Calculated properties

Rb₂Se₃ [Cmc2₁, No. 36], -1.5% uniaxial strain along [010] / HSE06@PBE / theoretical smallest direct gap: 1.412 eV
MoO₅W [Pmc2₁, No. 26] / PET-OMat-S (machine-learned potential) (remark: doubtful: it relaxed to a cell whose proportions differ from the given one's by over 8%; without LO-TO splitting) / maximum zone-center phonon frequency (no LO-TO splitting): 718 cm⁻¹
F₃Y [P-3m1, No. 164], at 12 GPa / DFT (PBEsol) / theoretical energy band gap: 7.62 eV
GeSn₂Te₃ [P-3m1, No. 164] / DFT (PBE) / theoretical energy band gap: 0.00 eV
1T-HfSe₂ / DFT-LDA / volume: 23.2 Å³/atom
Si₅Sn₃ [P-43m, No. 215] / PET-OMAD-S (machine-learned potential) / empirically estimated Vickers hardness: 4.681 GPa / polycrystalline longitudinal elastic wave velocity vl: 5.052 km/s / speed of sound (shear waves, polycrystal): 2.741 km/s / Debye temperature from elastic constants: 311.5 K
MgSnO2 [P4mm] / r2SCAN meta-GGA (remark: doubtful: it includes the strain energy of another functional's geometry) / ΔEf: -1.93 eV per atom
NbZrO4 [P-4m2] / DFT-LDA / density of states within about 0.2 eV of the Fermi energy: 0.621 states/eV per atom
Mn₂SSe [R-3m, No. 166], spins ferromagnetic / RPBE (remark: doubtful: it includes the strain energy of another functional's geometry) / ΔEf: -0.44 eV per atom
O₄TaTi [Cmmm, No. 65] / PET-OMat-S (machine-learned potential) / volume: 11.5 Å³/atom
příbramite (CuSbSe₂), +1.5% biaxial strain in the (001) plane / r2SCAN meta-GGA / theoretical energy band gap: 0.64 eV; vs lab value: unstrained CuSbSe2 (Pnma): band gap = 1.09 eV (approximate value)
Al₂O₅Zr [Cmcm, No. 63], +3% biaxial strain in the (001) plane / LAK / harmonic mean of the directional hole effective masses: 1.140 mₑ
Ge₇Sn [Cm, No. 8] / DFT (PBEsol) / length of lattice vector a: 15.16 angstrom / cell length b: 4.080 angstrom / cell parameter along the c axis: 7.064 angstrom / volumetric mass density: 5.381 g/cc / average nearest-neighbor distance: 2.478 angstrom / conventional unit cell angle β: 117.7 degrees
Au₃Sn [Pm-3m, No. 221] / WC / volume: 18.8 Å³/atom
AlAs₄B₃ [P-43m, No. 215], -1.5% biaxial strain in the (001) plane / DFT-LDA / harmonic mean of the directional hole effective masses: 0.229 mₑ
Al3SbAs2 [P3m1], +6.75% shear strain between [11-20] and [1-100] / GW (G₀W₀@LDA) / theoretical smallest direct gap: 0.577 eV
As₃Ga₄P [R3m, No. 160] / DFT (PBE) / theoretical smallest direct gap: 0.405 eV; vs lab value: As3Ga4P (alloy, F-43m): band gap = 1.72 eV (film, photoluminescence)
AsScSe₂Te, 2D slab / GLLB-SC / theoretical smallest direct gap: 1.976 eV
RbBe2BO3F2 [R32] / DFT (PBE) / wavenumber of the lowest-lying optical phonon at the Brillouin zone centre (negative if imaginary): 72.42 cm⁻¹ / direction-averaged optical dielectric constant: 2.187 / static refractive index n(0) averaged over directions: 1.479 / Δn (ne − no): -0.081; vs lab value: size of the birefringence = 0.08 (single crystal, at 200 nm)
NbO₈Ti₂V [Cmm2, No. 35] / revPBE / magnetic moment per atom: 0.16 μB per atom
bct Sn [I4/mmm, No. 139] / SevenNet-0 (machine-learned potential) (remark: doubtful: it relaxed to a cell whose proportions differ from the given one's by over 8%) / bulk modulus B0: 48 GPa; vs lab value: bulk modulus = 56.65 GPa (body-centered tetragonal, high-pressure phase, extrapolated to zero pressure, diamond anvil XRD)
LiI [P63/mmc] / DFT (PBE) / static dielectric constant κ: 15.2; vs lab value: LiI (Fm-3m): static permittivity = 16.85
B3 OZn / rev-vdW-DF2 / bulk modulus B0: 136 GPa; vs lab value: OZn (wurtzite, P63mc): bulk modulus = 142.4 GPa
C₂SiTa [R3m, No. 160], on the lattice of TiSiC2 / DFT (PBEsol) / density of states within about 0.2 eV of the Fermi energy: 0.358 states/eV per atom / ⟨vF⟩: 3.994 10⁵ m/s / G_Hill: 92.03 GPa / isotropic Young's modulus in the Voigt–Reuss–Hill (VRH) scheme: 246.2 GPa / C11: 435.7 GPa / C12: 160.1 GPa
C₃GeSi₃Sn [Pm, No. 6] / DFT (PBE) / volume: 14.3 Å³/atom
B31 NiSi, +0.5% uniaxial strain along [010] / PET-MAD-S 1.6 (machine-learned potential) / volume: 11.9 Å³/atom; vs lab value: unstrained NiSi (Pnma): volume = 12.09 Å³/atom (diffraction)
Mg5SeTe4 [R3m] / MACE-MPA-0 (machine-learned potential) / G_Hill: 12.91 GPa / isotropic Young's modulus in the Voigt–Reuss–Hill (VRH) scheme: 34.89 GPa / C11: 60.05 GPa / C12: 30.42 GPa / C13: 26.27 GPa / C33: 65.74 GPa
CuGaSb₂Te₅ [P3m1, No. 156], +3.6% biaxial strain in the (0001) plane / rSCAN / density of states within about 0.2 eV of the Fermi energy: 0.294 states/eV per atom
GeSi3 [P3m1], +2% biaxial strain in the (10-10) plane, other dimensions held / GW (G₀W₀@PBE) / theoretical smallest direct gap: 1.074 eV
La2AuCoSb4 [P-4m2], +0.75% biaxial strain in the (001) plane / PET-OMat-S (machine-learned potential) / volume: 25.9 Å³/atom
MgNiO₂ [C2/m, No. 12], +1.5% biaxial strain in the (001) plane, other dimensions held / PET-OMat-S (machine-learned potential) / elastic strain energy: 5.294 meV atom⁻¹ / avg. in-plane stress (+ = tension): 5.807 GPa
N₃Sc₂Y [C2/m, No. 12] / SevenNet-0 (machine-learned potential) / G_Hill: 102.5 GPa / isotropic Young's modulus in the Voigt–Reuss–Hill (VRH) scheme: 261.1 GPa